Computed values

cubic MgPt (P213)
functional: DFT-PBE
energy of formation: -0.70 eV/atom
measured: formation enthalpy = -0.816 eV per atom (give or take 0.022, at 298 K, by solution calorimetry)